{"formula": "RbBrF", "sg": "I4/mmm", "xc": "N12", "V/N [Å³ per atom]": 27.0}
{"formula": "tetragonal NiZnTe", "sg": "P4/nmm", "xc": "HISS", "V/N [Å³ per atom]": 17.1}
{"formula": "monoclinic YScC", "sg": "P2/m", "case": "+2.4% strain applied along the [010] axis", "xc": "HISS+SOC", "V/N [Å³ per atom]": 20.6}
{"formula": "WNbS2Se2", "sg": "P-6m2", "xc": "rVV10", "V/N [Å³ per atom]": 20.7}
{"formula": "orthorhombic BaCaGa4O8", "sg": "Imm2", "case": "at a pressure of 5 GPa", "xc": "r²SCAN", "V/N [Å³ per atom]": 13.3, "expt.": "BaCaGa4O8 (Imm2) at ambient pressure: volume 14.01 Å³/atom (293 K, diffraction)"}
{"formula": "hexagonal Ag3Al5", "sg": "P-6m2", "xc": "LDA", "V/N [Å³ per atom]": 15.9}
{"formula": "Sr6Te5Se", "sg": "C2/m", "xc": "GGA-PBEsol", "V/N [Å³ per atom]": 35.0}
{"formula": "rhombohedral Cs2Rb2BeAs2", "sg": "R-3m", "xc": "BEEF-vdW", "V/N [Å³ per atom]": 43.5}
{"formula": "Co2TaSi2", "sg": "I4/mmm", "xc": "HSE12s", "V/N [Å³ per atom]": 12.2}
{"formula": "ZnHgSe2", "sg": "Cm", "case": "+1% uniaxial strain along [001]", "xc": "r²SCAN", "V/N [Å³ per atom]": 26.0}
{"formula": "MoB", "sg": "I41/amd", "xc": "r²SCAN", "V/N [Å³ per atom]": 10.3, "expt.": "volume 10.23 Å³/atom (diffraction)"}
{"formula": "monoclinic indium tantalate", "case": "biaxially strained by -0.5% in the (001) plane", "xc": "GGA-PBEsol", "V/N [Å³ per atom]": 12.0, "expt.": "unstrained InTaO4 (P2/c): volume 11.98 Å³/atom (diffraction)"}
{"formula": "tetragonal Hg2Mg2Se3Te", "sg": "P-4m2", "case": "biaxially strained by +0.8% in the (100) plane", "xc": "PET-MAD-S 1.6 (machine-learned potential)", "V/N [Å³ per atom]": 29.6}
{"formula": "tetragonal TaZnAl2", "sg": "I-4m2", "xc": "mBEEF", "V/N [Å³ per atom]": 15.2}
{"formula": "trigonal In2Ga2N3As", "sg": "P3m1", "xc": "OFR2", "V/N [Å³ per atom]": 16.0}
{"formula": "orthorhombic LaYPtPd", "sg": "Amm2", "xc": "r2SCAN+SOC", "V/N [Å³ per atom]": 23.7}